## tetragonal Li2InAlSe4 (No. 82)
PBEsol+D3 results
average volume per atom: 23.5 Å^3/atom

## Cs2NbF4 (I4/mmm)
PET-MAD-S 1.6 (machine-learned potential) results
heat of formation: -2.54 eV per atom

## trigonal Mo3S2Se4 (No. 164)
r2SCAN+rVV10 results
N(E) within ~0.2 eV of EF: 0.415 states/eV per atom

## tetragonal MgGeN2 (No. 122), -1.2% (110) biaxial strain
HSE06+BSE results
n at 589 nm including e–h interaction: 2.319

## tetragonal Be2CuAlTe4 (No. 121), at 1.5 GPa
HISS results
average volume per atom: 24.2 Å^3/atom

## rhombohedral CaZrN2 (No. 166), at 12 GPa
PBEsol results
lowest Γ-point phonon frequency excluding acoustic modes (imaginary reported as negative): 180.2 cm^-1

## orthorhombic CuAsS (No. 31)
PBEsol results
heat of formation: -0.12 eV per atom
experiment: CuAsS (Pnma): formation enthalpy -64.11 kJ/mol (298 K, EMF with Cu+ solid electrolyte)

## VO (P4/nmm), +2.25% shear strain between [100] and [001]
PBEsol+DMFT results
computed Eg: 0.00 eV

## cubic NaBaHgSb (No. 216)
PBEsol results
lowest Γ-point phonon frequency excluding acoustic modes (imaginary reported as negative): 51.14 cm^-1
birefringence (ne − no): 0.000

## GaSb, applied [001]–[110] shear of +1.2%
PBEsol results
E_strained − E_unstrained: 0.419 meV/atom
τ_shear: 0.428 GPa

## Sc6Pd3LiAg2 (Immm)
OFR2 results
N(E) within ~0.4 eV of EF: 0.764 states/eV per atom

## tetragonal In4AlP4As (No. 119)
r²SCAN results
electron effective mass: 0.10 m_0